DFT results

compound & space group & system & experimental value & method & result \\
\hline
GeInTe$_{3}$ & No. 162 & temperature: 300 K & GeInTe3 (R-3): thermal conductivity = 1.083 W/(m K) (polycrystal, 300 K, less the electrons' part, total conductivity less the Wiedemann-Franz electronic part), thermal conductivity = 0.75 W/(m K) (polycrystal, 95% dense, 295 K, laser flash) & r²SCAN+rVV10 & κ$_{lat}$ (a axis) 2.2 W/(m K); κ$_{L}$,b 2.2 W/(m K); κ$_{lat}$ (c axis) 0.75 W/(m K) \\
Chevrel phase CeMo$_{6}$S$_{8}$ & - & temperature: 600 K & - & DFT-r2SCAN & 50% thermal conductivity accumulation frequency at 100 nm grain size 64 cm^-1; 90% thermal conductivity accumulation frequency at 100 nm grain size 173 cm^-1 \\